crystal; symmetry; system; functional; remark; top zone-centre optical mode [1/cm]; experimental value
PbFCl-type BaFCl; -; -; SevenNet-l3i5 (machine-learned potential); without LO-TO splitting; 266; -
Mg2HgSeTe2; I-4m2, No. 119; +1.2% isotropic strain within the (001) plane; PBEsol; without LO-TO splitting; 264; -
NiZrF6; Fm-3m, No. 225; -; PET-OMat-S (machine-learned potential); without LO-TO splitting; 656; -
CsCl-type RuAl; -; -2.4% uniaxial deformation along [001]; SevenNet-l3i5 (machine-learned potential); without LO-TO splitting; 245; -
MgAl2; P-3m1, No. 164; -; LDA; without LO-TO splitting; 284; -
Li3Cd; Fm-3m, No. 225; -; PBE+D3; without LO-TO splitting; 365; -
Sn3N4; I-43d, No. 220; -; PBE; without LO-TO splitting; 681; -
GaAl2As3; I-4m2; +1% uniaxial strain along [001]; GFN1-xTB (tight binding); without LO-TO splitting; 353; -
GeSi3; P3m1, No. 156; +1% isotropic strain within the (10-10) plane; Tersoff (force field); without LO-TO splitting; 511; Si0.75Ge0.25 (diamond-type random alloy, Fd-3m): highest zone-centre phonon 502 cm⁻¹ (film, 300 K, Raman scattering)
ZrSiO4; Cmmm, No. 65; -; PBE; without LO-TO splitting; 813; ZrSiO4 (zircon, tetragonal, I41/amd): highest zone-centre phonon 1008 cm⁻¹ (Raman spectroscopy)
CoCu2Ni; P3m1; -; PET-OMat-S (machine-learned potential); without LO-TO splitting; 283; -
InGaP2; P3m1, No. 156; +2.4% isotropic strain within the (0001) plane; PBEsol; without LO-TO splitting; 344; unstrained InGaP2 (alloy, F-43m): highest zone-centre phonon 372 cm⁻¹ (infrared transmission)
ferroelectric LiTaO3; -; uniaxial ε_[11-20] = +1.5%, ε_⊥ = 0; r2SCAN; without LO-TO splitting; 912; -
Hf5ZrN6; P4/mmm, No. 123; -; MACE-MPA-0 (machine-learned potential); without LO-TO splitting; 466; -
MoS2; -; sheet, +3% biaxial strain in its plane; REBO (force field); without LO-TO splitting; 493; -
monoclinic AlNbO4; -; -3% isotropic strain within the (001) plane; PBE; without LO-TO splitting; 915; -